monoclinic HfZrGe₄Si₂O₁₆ in C2/m / DFT (PBEsol) / lattice constant a 8.895 Å / lattice constant b 5.850 Å / lattice constant c 10.05 Å / density 6.168 g/cm³ / mean distance to the nearest neighbour 1.871 Å / β of the conventional cell 116.0 °
rhombohedral Al₇PAs₆ in R3m, +2.4% [0001] uniaxial strain / DFT (PBE) / lattice constant a 4.010 Å / lattice constant c 70.70 Å / density 3.386 g/cm³ / mean distance to the nearest neighbour 2.467 Å / shortest distance from As to its first shell of neighbours 2.477 Å / longest distance from As to its first shell of neighbours 2.515 Å
rhombohedral La₂FeAlO₆ in R-3, -4.5% [0001] uniaxial strain / DFT (PBEsol) / lattice constant a 5.438 Å / lattice constant c 12.41 Å / density 7.157 g/cm³ / mean distance to the nearest neighbour 2.002 Å / shortest distance from O to its first shell of neighbours 1.883 Å / longest distance from O to its first shell of neighbours 1.912 Å
LiCuS in F-43m / DFT (PBEsol) / lattice constant a 5.483 Å / density 4.132 g/cm³ / mean distance to the nearest neighbour 2.374 Å / shortest distance from Cu to its first shell of neighbours 2.374 Å / longest distance from Cu to its first shell of neighbours 2.374 Å
VTaCSi in R3m / DFT (PBE) / lattice constant a 3.039 Å / lattice constant c 19.48 Å / density 8.698 g/cm³ / mean distance to the nearest neighbour 2.228 Å / shortest distance from C to its first shell of neighbours 2.030 Å / longest distance from C to its first shell of neighbours 2.172 Å
orthorhombic LuYZrTa in Pmm2, under 8 GPa pressure / r2SCAN meta-GGA / lattice constant a 3.152 Å / lattice constant b 5.014 Å / lattice constant c 5.702 Å / density 9.878 g/cm³ / mean distance to the nearest neighbour 3.018 Å / shortest distance from Zr to its first shell of neighbours 2.949 Å
orthorhombic CoCuInSb in Pmn2₁ / DFT (PBE) / lattice constant a 3.988 Å / lattice constant b 5.101 Å / lattice constant c 7.126 Å / density 8.225 g/cm³ / mean distance to the nearest neighbour 2.550 Å / shortest distance from Sb to its first shell of neighbours 2.574 Å
orthorhombic aluminium antimonide in Pmmn, (100) in-plane biaxial strain of +0.8% / DFT (PBE) / lattice constant a 4.018 Å / lattice constant b 5.729 Å / lattice constant c 4.169 Å / density 5.146 g/cm³ / mean distance to the nearest neighbour 2.879 Å / shortest distance from Al to its first shell of neighbours 2.879 Å [experimental value: unstrained AlSb (cubic, F-43m): density = 4.26 g/cm³ (298 K)]
trigonal PbSi₅Ge₆ in P3m1, +3% [0001] uniaxial strain / r2SCAN meta-GGA / lattice constant a 3.956 Å / lattice constant c 20.55 Å / density 4.671 g/cm³ / mean distance to the nearest neighbour 2.446 Å / shortest distance from Si to its first shell of neighbours 2.424 Å / longest distance from Si to its first shell of neighbours 2.465 Å
monoclinic TaPt₂Te₆ in C2/m / r²SCAN+D3(BJ) / lattice constant a 20.48 Å / lattice constant b 3.947 Å / lattice constant c 5.969 Å / density 9.199 g/cm³ / mean distance to the nearest neighbour 2.712 Å / β of the conventional cell 90.17 °
orthorhombic antimony tritelluride in Pnma / PBE+D3(BJ) / lattice constant a 12.49 Å / lattice constant b 4.218 Å / lattice constant c 12.02 Å / density 6.572 g/cm³ / mean distance to the nearest neighbour 2.911 Å [experimental value: Sb2Te3 (rhombohedral, R-3m): density = 6.5 g/cm³]
monoclinic ordered W₀.₅Mo₀.₅Te₂ in C2/m, -0.8% [001] uniaxial strain / rev-vdW-DF2 / lattice constant a 28.84 Å / lattice constant b 3.542 Å / lattice constant c 6.076 Å / density 8.648 g/cm³ / mean distance to the nearest neighbour 2.728 Å / shortest distance from Mo to its first shell of neighbours 2.728 Å
orthorhombic ordered Cd₀.₂₅Zn₀.₇₅O in Amm2, (001) in-plane biaxial strain of -1% / DFT (PBE) / lattice constant a 3.313 Å / lattice constant b 6.681 Å / lattice constant c 9.698 Å / density 5.764 g/cm³ / mean distance to the nearest neighbour 2.023 Å / shortest distance from Zn to its first shell of neighbours 1.970 Å
tetragonal Pt₅Rh₃ in I4/mmm, (001) in-plane biaxial strain of +0.5% / DFT (PBEsol) / lattice constant a 5.499 Å / lattice constant c 7.679 Å / density 18.36 g/cm³ / mean distance to the nearest neighbour 2.732 Å / shortest distance from Pt to its first shell of neighbours 2.732 Å / longest distance from Pt to its first shell of neighbours 2.750 Å
B2 AgMg / DFT (PBE) / lattice constant a 3.333 Å / density 5.929 g/cm³ / mean distance to the nearest neighbour 2.886 Å [experimental value: a = 3.287 Å (CsCl type (B2)), density = 6.013 g/cm³ (beta', single crystal, 350 K)]
orthorhombic CaTi₂O₄ in Cmcm, +1.6% [010] uniaxial strain / DFT (PBE) / lattice constant a 3.057 Å / lattice constant b 9.968 Å / lattice constant c 10.09 Å / density 4.318 g/cm³ / mean distance to the nearest neighbour 2.062 Å / shortest distance from Ti to its first shell of neighbours 1.971 Å [experimental value: CaTi2O4 (orthorhombic CaTi2O4 type (Bbmm), Cmcm): a = 9.718, b = 9.96, c = 3.14 Å (Bbmm setting, single crystal X-ray diffraction, on the paper's own axes)]
trigonal ordered SnS₁.₂₅Se₀.₇₅ in P3m1, (0001) in-plane biaxial strain of +1.6% / PBE+D3(BJ) / lattice constant a 3.789 Å / lattice constant c 23.31 Å / density 4.997 g/cm³ / mean distance to the nearest neighbour 2.643 Å / shortest distance from Se to its first shell of neighbours 2.710 Å / longest distance from Se to its first shell of neighbours 2.717 Å
orthorhombic Sr₂RhO₂S₂ in Imm2, +0.75% [001] uniaxial strain / DFT (PBE) / lattice constant a 4.013 Å / lattice constant b 4.536 Å / lattice constant c 14.43 Å / density 4.732 g/cm³ / mean distance to the nearest neighbour 2.297 Å / shortest distance from S to its first shell of neighbours 2.348 Å
rhombohedral MgZnTi₂O₆ in R3, (0001) in-plane biaxial strain of +1% / DFT (PBE) / lattice constant a 5.160 Å / lattice constant c 13.96 Å / density 4.355 g/cm³ / mean distance to the nearest neighbour 1.925 Å / shortest distance from Zn to its first shell of neighbours 2.054 Å / longest distance from Zn to its first shell of neighbours 2.281 Å
rhombohedral Al₄HfZrC₅ in R3m, (0001) in-plane biaxial strain of -1.2% / DFT (PBEsol) / lattice constant a 3.281 Å / lattice constant c 40.97 Å / density 5.707 g/cm³ / mean distance to the nearest neighbour 2.066 Å / shortest distance from Zr to its first shell of neighbours 2.333 Å / longest distance from Zr to its first shell of neighbours 2.352 Å
CoPt2NiGe4 in Pm / r2SCAN meta-GGA / lattice constant a 5.421 Å / lattice constant b 3.582 Å / lattice constant c 6.061 Å / density 11.26 g/cm³ / mean distance to the nearest neighbour 2.383 Å / β of the conventional cell 90.26 °
hexagonal CrMnNi₂As₂ in P-62m, (0001) in-plane biaxial strain of +1% / DFT (PBEsol) / lattice constant a 6.157 Å / lattice constant c 7.060 Å / density 8.041 g/cm³ / mean distance to the nearest neighbour 2.386 Å / shortest distance from Mn to its first shell of neighbours 2.501 Å / longest distance from Mn to its first shell of neighbours 2.800 Å
Pb2ZrTiO6 in Pmm2, +1.5% biaxial strain in the (010) plane / DFT (PBEsol) / lattice constant a 4.068 Å / lattice constant b 7.851 Å / lattice constant c 4.338 Å / density 7.784 g/cm³ / mean distance to the nearest neighbour 2.031 Å / shortest distance from Pb to its first shell of neighbours 2.456 Å
tetragonal AgBiCrMoO₈ in I-4 / DFT (PBE) / lattice constant a 5.230 Å / lattice constant c 11.82 Å / density 6.089 g/cm³ / mean distance to the nearest neighbour 1.854 Å / shortest distance from Ag to its first shell of neighbours 2.534 Å / longest distance from Ag to its first shell of neighbours 2.607 Å